PtNi3Si4 (Pm), +1.5% biaxial strain in the (001) plane by DFT-PBEsol → average volume per atom 12.9 Å^3/atom
titanium aluminum oxide TiAlO3 (P6_3/mmc) by DFT-PBEsol → mass density 3.988 g/cc, mean nearest-neighbour (NN) spacing 1.945 angstrom, unit cell dimension a 3.150 angstrom, unit-cell edge length c 11.90 angstrom, shortest Al nearest-neighbor distance 2.030 angstrom
trigonal CdZnSSe (P3m1) by GW (G₀W₀@LDA) → computed energy band gap 1.83 eV [observed: Cd0.5Zn0.5S0.5Se0.5 (wurtzite, P63mc): band gap 2.45 eV (film, 300 K, optical transmission)]
MoN (P63/mmc), -3% biaxial strain in the (0001) plane by DFT-PBE → unit cell dimension a 2.772 angstrom, unit-cell edge length c 11.59 angstrom, mass density 9.469 g/cc, mean nearest-neighbour (NN) spacing 2.142 angstrom, shortest Mo nearest-neighbour distance 2.126 angstrom, maximum distance from Mo to its first-shell neighbors 2.193 angstrom [observed: unstrained MoN (hexagonal): density 9.18 g/cm³ (theoretical density)]
Ni6ErGe4Si2 (P6/mmm) by DFT-PBE → average volume per atom 13.5 Å^3/atom
YScSi2O7 (C2), -0.8% biaxial strain in the (100) plane by DFT-PBEsol → maximum distance from Si to its first-shell neighbors 1.658 angstrom, lattice strain Δd/d$_0$ of the (100) planes 0.657 %
Ga4PAs2Sb (P1), P1 order with 80% unlike pairs by GFN1-xTB (tight binding) → average volume per atom 24.8 Å^3/atom
monoclinic CdCoTe$_2$ (Cm) by PET-OMat-S (machine-learned potential) (remark: doubtful) → Debye characteristic temperature from elastic data 160.0 K
TaNbWC3 (P3m1), -0.5% biaxial strain in the (0001) plane by DFT-PBE → mean density of states in a window of roughly ±0.2 eV centred on E$_F$ 0.411 states/eV per atom, strain energy E$_s$ 1.011 meV per atom, direction-averaged in-plane stress σ$_{ip}$ (positive for tension) -2.854 GPa
trigonal W$_2$Mo$_2$SSe$_7$ (P3m1), -2.4% equibiaxial strain in (0001) by DFT (LDA) → computed energy band gap 0.58 eV
Al3AsSb2 (Imm2) by DFT-r2SCAN → average volume per atom 27.2 Å^3/atom
monoclinic Ta$_3$WC$_4$ (C2/c) by LDA+SOC → mean density of states in a window of roughly ±0.4 eV centred on E$_F$ 0.327 states/eV per atom